First-principles data

| crystal | space group | measured | theory | remark | volume [Å³/atom] |
|---|---|---|---|---|---|
| GaAlSe3 | Cc | - | MACE-MPA-0 (machine-learned potential) | - | 25.9 |
| CsTlTiF6 | P3m1 | - | LDA | doubtful: it relaxed to a cell whose proportions differ from the given one's by over 8% | 15.6 |
| HfTiNbVO8 | Cm | - | r2SCAN | - | 12.5 |
| hcp Cu | P63/mmc | Cu (Fm-3m): volume = 11.81 Å³/atom (diffraction) | PET-OMAD-S (machine-learned potential) | - | 11.3 |
| K8TiPbO8 | P1 | - | r2SCAN+rVV10 | - | 19.6 |
| Al4As3Sb | Amm2 | - | GFN1-xTB (tight binding) | - | 22.6 |
| NaLiAg8Cl10 | P-1 | - | PBE | - | 21.7 |
| TaTiO4 | Cmmm | - | PBE | - | 11.5 |
| Mg4SeTe3 | P3m1 | - | PBE | - | 32.5 |
| Li2CdSnS4 | Pmn21 | volume = 22.48 Å³/atom (296 K, diffraction) | PBEsol | - | 22.3 |
| BaPbZrNbO6 | I4/mmm | - | PBEsol | - | 13.9 |
| Li2NbBiO6 | R-3 | - | SevenNet-l3i5 (machine-learned potential) | - | 11.7 |